First-principles data

Task: estimate the GGA-PBEsol result for AuLi2TaTe4 (space group P-42m, No. 111) (compare: mixture).
Answer: V0 (PBEsol) 32.33 A^3/atom and E_f (PBEsol) -0.456 eV per atom

Task: estimate the GGA-PBEsol result for C14PSi13 (space group R3, No. 146) (compare: mixture).
Answer: V0 (PBEsol) 10.24 A^3/atom and E_f (PBEsol) -0.216 eV per atom

Q: What does GGA-PBEsol give for Ag4Sb2Sr (space group R-3m, No. 166) (compare: mixture)?
A: The V0 (PBEsol) is 22.44 A^3/atom and the E_f (PBEsol) is -0.317 eV per atom.
Experimentally, Ag4Sb2Sr (R-3m) has a volume of 23.19 Å³/atom (295 K, diffraction).

Task: estimate the GGA-PBEsol result for Cs8Pt (space group I4/m, No. 87) (compare: mixture).
Answer: V0 (PBEsol) 84.21 A^3/atom and E_f (PBEsol) 0.059 eV per atom

Q: What does GGA-PBEsol give for B2O47Si18Zn8 (space group C2, No. 5) (compare: mixture)?
A: The V0 (PBEsol) is 14.07 A^3/atom and the E_f (PBEsol) is -2.514 eV per atom.

Task: estimate the GGA-PBEsol result for Mg6AgZn3 (space group P63mc) (compare: mixture).
Answer: V0 (PBEsol) 19.13 A^3/atom and E_f (PBEsol) -0.084 eV per atom

Task: estimate the GGA-PBEsol result for CaCu2Al (space group P63/mmc) (compare: mixture).
Answer: V0 (PBEsol) 18.77 A^3/atom and E_f (PBEsol) -0.244 eV per atom

Task: estimate the GGA-PBEsol result for Cd2Mg3Sr (space group P6/mmm, No. 191) (compare: mixture).
Answer: V0 (PBEsol) 25.50 A^3/atom and E_f (PBEsol) -0.186 eV per atom

Task: estimate the GGA-PBEsol result for Ca3NdO4 (space group Pm-3m) (compare: mixture) (remark: 4f levels left out).
Answer: V0 (PBEsol) 14.12 A^3/atom and E_f (PBEsol) -2.938 eV per atom

Task: estimate the GGA-PBEsol result for cubic perovskite PbMoO3 (space group Pm-3m) (compare: mixture).
Answer: V0 (PBEsol) 12.55 A^3/atom, E_f (PBEsol) -1.607 eV per atom and maximum local magnetic moment (PBEsol) 0.00 μB

Task: estimate the GGA-PBEsol result for Ag3Pt (space group Pm-3m, No. 221) (compare: mixture).
Answer: V0 (PBEsol) 16.11 A^3/atom and E_f (PBEsol) 0.013 eV per atom

Task: estimate the GGA-PBEsol result for In5NiPd4 (space group P4/mmm, No. 123) (compare: mixture).
Answer: V0 (PBEsol) 16.67 A^3/atom and E_f (PBEsol) -0.449 eV per atom